Crystal	Symmetry	Case	Functional	Remark	Result	measured
monoclinic In4TeSeS2	Cm, #8	two-dimensional crystal, 1 layer	r2SCAN+D3(BJ)	-	energy of cleavage 0.23 J m⁻²	-
trigonal Li2SnN2	P-3m1, #164	-	DFT-r2SCAN	-	calculated electronic band gap 2.54 eV	-
Sn3GeO8	Pmmm	neutral H interstitial, 24-atom cell, from the pure elements	LAK	doubtful: it includes the strain energy of another functional's geometry	formation energy E_f 1.26 eV	-
monoclinic LiAgF4	P2_1/c, #14	(001) surface, 12.1 Å film	PET-MAD-S 1.6 (machine-learned potential)	-	surface formation energy 0.24 J m⁻²	-
hexagonal HfZrFe4	P-6m2, #187	neutral Hf vacancy defect, 36-atom cell	DFT-PBEsol	-	electronic density of states near the Fermi level (within about 0.4 eV) 1.032 states/eV per atom; DOS spin polarization near EF -5.62 %; total spin moment per cell 31.98 μB; highest spin moment of any atom 1.694 μB	-
rhombohedral Si2GeSn	R3m, #160	(11-20) surface, 4.1 Å film, hydrogen-capped	DFT-r2SCAN	-	valence band maximum below the vacuum level 5.14 eV	-
cubic InAs	F-43m, #216	(110) surface, 8.8 Å film	DFT-r2SCAN	-	electron affinity (EA) 4.10 eV	electron affinity 4.9 eV (single crystal, (110) face, photoelectric threshold minus gap)
tetragonal MgHf2N3I	P4/mmm, #123	Bi-on-Mg substitution, 1 in 4	DFT-PBE	-	lattice constant a 3.209 angstrom; length of lattice vector c 10.56 angstrom; avg. dopant–NN distance (6 neighbors) 2.389 angstrom; per-atom volume change ΔV/V0 2.097 %	-
orthorhombic Ge5Si	Imm2, #44	(010) surface, 6.1 Å film, hydrogen-capped	PW91	-	electron affinity (EA) 3.33 eV	-
tetragonal LaCu2Si2	I4/mmm, #139	(100) surface, 4.2 Å film	DFT-r2SCAN	-	surface formation energy 1.49 J m⁻²	-
AuIn2Sb2	P2/c	-	DFT-PBEsol	without LO-TO splitting	highest phonon wavenumber at q = 0 (without LO–TO splitting) 148 cm^-1	-
trigonal GeSi3	P3m1, #156	Ga-on-Ge substitution (site 3 of 3), 1 in 9	DFT-r2SCAN	-	lattice constant a 3.860 angstrom; length of lattice vector c 19.24 angstrom; avg. dopant–NN distance (4 neighbors) 2.391 angstrom; per-atom volume change ΔV/V0 0.034 %	-
tetragonal InBi	P4/nmm, #129	-	DFT-PBE	-	electronic density of states near the Fermi level (within about 0.4 eV) 0.385 states/eV per atom	-
L12 LaPb3	-	(111) surface, 5.7 Å film	WC	doubtful	electronic density of states near the Fermi level (within about 0.2 eV) 0.783 states/eV per atom	-
face-centered cubic Cu	-	neutral monovacancy, 27-atom cell, from the pure elements	SevenNet-l3i5 (machine-learned potential)	-	formation energy E_f 1.02 eV	Cu (Fm-3m): vacancy formation energy 1.17 eV (monovacancy, trapping model analysis, positron annihilation)
monoclinic SiGe3O8	P2, #3	-	SevenNet-0+D3(BJ) (machine-learned potential)	-	energy relative to the composition-weighted average of GeO2 and SiO2 in their Pbcn forms 12.64 meV atom⁻¹	-
Rb3NbO8	I-42m	F substituting for O (site 1 of 2), 1 in 16	DFT-r2SCAN	-	total spin moment per cell 1 μB; highest spin moment of any atom 0.308 μB	-
monoclinic GeCSi6	Cm, #8	(010) surface, 5.5 Å film	DFT-PBEsol	doubtful: the cells may differ in a second way, such as a distortion that only some of them made, so their differences needn't come from the stated change	workfunction 4.90 eV	-
rhombohedral TaS2	R-3m, #166	two-dimensional crystal, 2 layers	rev-vdW-DF2	-	electronic density of states near the Fermi level (within about 0.2 eV) 0.486 states/eV per atom	-
In3GaN4	P3m1	neutral H interstitial, 32-atom cell	DFT-PBEsol	-	maximum change in position of a host atom 0.555 angstrom	-
AlN	-	sheet	DFT-PBE	-	electron affinity (EA) 2.34 eV	-
monoclinic Sn2SiGeO8	Pm, #6	-	SevenNet-0 (machine-learned potential)	-	bulk elastic modulus 212 GPa	-
monoclinic Sn2S3Se	Cm, #8	-	r2SCAN+D3(BJ)	-	mean interlayer spacing ⟨d⟩ 6.040 angstrom	-
B1 InN	-	Pb-on-In substitution, 1 in 16	DFT-PBE	doubtful: it includes the strain energy of another functional's geometry	energy of substitution 1.47 eV	-
CsMgCl3	P63/mmc	(10-10) surface, 18.7 Å film	DFT (LDA)	-	electron affinity (EA) 0.81 eV	-
hexagonal Pt6GeGaSi	P-6, #174	-	PET-MAD-S 1.6 (machine-learned potential)	-	G_Hill 31.90 GPa; aggregate Young's modulus Y (VRH) 90.47 GPa; C11 234.9 GPa; C12 198.2 GPa; C13 156.0 GPa; C33 197.4 GPa	-
hexagonal AgIn	P-6m2, #187	(11-20) surface, 4.9 Å film	DFT-r2SCAN	doubtful: it includes the strain energy of another functional's geometry	surface formation energy 0.66 J m⁻²	-
α-HGaO2	-	-	HSE06@PBE	-	calculated smallest direct gap 5.376 eV	HGaO2 (Pnma): band gap 4.9 eV (nanostructure, UV-vis absorption)
cubic Fe	Fm-3m, #225	(111) surface, 3.9 Å film	WC	doubtful	net spin moment 0.00 Bohr magnetons per atom	-
monoclinic Ni3Al4	C2/m, #12	-	DFT-PBE	-	shortest interatomic distance d_min 2.403 angstrom	-
trigonal AuCuSn2	P-3m1, #164	(11-20) surface, 4.2 Å film	DFT-PBEsol	-	average nearest-neighbor distance ⟨dNN⟩ 2.607 angstrom; slab thickness between the outermost nuclei 2.339 angstrom; shortest interatomic distance d_min 2.600 angstrom	-
trigonal CdZrCSe	P3m1, #156	(11-20) surface, 4.0 Å film	DFT-r2SCAN	doubtful: it includes the strain energy of another functional's geometry	surface formation energy 0.62 J m⁻²	-